Computed values

compound  symmetry  system  theory  remark  result  experiment
ThSi2  P6/mmm  -  PBE  -  theoretical band gap 0.00 eV  band gap 0 eV (β, a metal, no gap)
chalcopyrite CuAlSe2  -  -  HSE06  -  net moment 0.00 μB/atom  -
Pb2MgWO6  Pnma  -  DD-r²SCANH with spin-orbit coupling  -  excess of the least direct gap over the band gap by DD-r2SCANH 0.00 eV  -
Cu2O with Na impurities at 10^17.1 cm⁻³, grown at 900 °C under conditions corresponding to 0.62 on a scale from anion-poor (0) to anion-rich (1)  -  -  HSE06 defect energies in mass-action equilibrium  -  log10 of the compensating charge per cm³ 14.07  -
rhombohedral Zr3Pb2C2  No. 166  (0001) surface plane  r²SCAN+rVV10  -  surface energy 0.47 J/m2  -
rhombohedral Sr3ScGaO6  No. 167  -  r2SCAN  -  density 5.28 g/cm³; energy above competing phases 19 meV/atom; cohesive energy 5.70 eV/atom  -
cubic YPdTe  No. 216  -  r²SCAN+rVV10  -  energy of formation -1.01 eV/atom  -
KPbZrF7  Cmcm  -  r2SCAN  -  volume 18.0 Å³/atom  -
rhombohedral Mg2Ni3Si  No. 166  (10-11) surface plane, another cut, no spin  r2SCAN  -  surface energy 1.92 J/m2  -
perovskite GdScO3  -  -  r2SCAN  -  energy of formation -3.80 eV/atom  -
orthorhombic Ba2Rh  No. 63  (010) surface plane  PBE  -  surface energy 0.25 J/m2  -
Ca5Sb3F  Pnma  interstitial H  r²SCAN, against HSE06's band edges  -  defect's donor level, below the conduction-band bottom 0.97 eV; defect's acceptor level, above the valence-band top 0.65 eV; defect's deepest level, from the nearer band edge 0.65 eV  -
GaSb, doped with 10^17.3 cm⁻³ Be and 10^19.2 cm⁻³ B, grown at 700 °C with anion share 0.5 and 10^−1 bar of hydrogen, annealed at 700 °C  -  -  VASP (PBEsol with hybrid band edges)  -  log10 of the holes per cm³ 18.98; acceptor level 0.0101 eV; log10 of the compensating charge per cm³ 15.81; supersaturation 0.956 eV  -
Al(OH)2Cl·2H2O  C2/c  -  r²SCAN+rVV10  -  volume 10.1 Å³/atom  volume 10.30 Å³/atom (296 K, diffraction)
GaTi4VO12  Cmm2  (110) surface  r²SCAN+rVV10  -  semilocal ionisation energy 7.83 eV; semilocal electron affinity 6.36 eV  -
Lu2OsIr  Fm-3m  (110) surface  r2SCAN  -  surface energy 2.07 J/m2  -
trigonal GaAl  No. 156  -  r²SCAN+rVV10  -  energy of formation 0.09 eV/atom  -
rock-salt LaP  No. 225  -  r²SCAN+rVV10  -  density 5.09 g/cm³; energy above competing phases -237 meV/atom; cohesive energy 5.71 eV/atom; states at Fermi level 0.02 per eV per atom  density 5.18 g/cm³ (cubic), cohesive energy 1050 kJ/mol (heats of formation)
AgSbTe2  P4/mmm  -  r²SCAN+rVV10  -  energy of formation -0.04 eV/atom  AgSbTe2 (Fm-3m): formation enthalpy -44.5 kJ/mol (298 K, EMF)
ZnTe grown at 500 °C with anion share 1, incorporating 45% MgTe and 10^18 lithium atoms per cm³  -  -  VASP (PBEsol with hybrid band edges)  in holes, at the solubility limit  log10 of the doping limit per cm³ 14.61  -
monoclinic AcPt2Si2  No. 12  (40-1) surface plane  r2SCAN  -  surface energy 1.17 J/m2  -
monoclinic Hf2Bi  No. 12  -  r²SCAN+rVV10  -  volume 23.4 Å³/atom  -
trigonal Ga2TeSe  No. 164  -  vdW-DF-cx  -  density 5.27 g/cm³; energy above competing phases 30 meV/atom  -
trigonal BaSnI  No. 164  -  vdW-DF-cx  -  volume 41.5 Å³/atom  -
Th3GeS2  I4/mmm  (001) surface  PBE  -  surface energy 0.77 J/m2  -
rhombohedral Th3O2N2Se  No. 166  -  r²SCAN+rVV10  -  volume 18.0 Å³/atom  -
tetragonal AgZn2GaS4  No. 82  -  r²SCAN+rVV10  -  theoretical band gap 1.76 eV  -
rhombohedral Ti3Hg2C2  No. 166  -  r2SCAN  -  energy of formation -0.71 eV/atom  -
rhombohedral BaTh3Ag2Ge4  No. 166  -  r2SCAN  -  volume 26.8 Å³/atom  -
cubic ErCuHg2  No. 216  -  PBEsol  4f moments left out  net moment 0.00 μB/atom  -
tetragonal Mg2HfZrAs4  No. 119  H_i center  r2SCAN  -  binding energy of one added H atom -1.13 eV; volume that one added H atom takes up 2.6 Å³; change of the cell's net moment with one H atom added 0.00 μB  -
hexagonal NaCaHoH6  No. 174  -  r2SCAN  -  energy of formation -0.63 eV/atom  -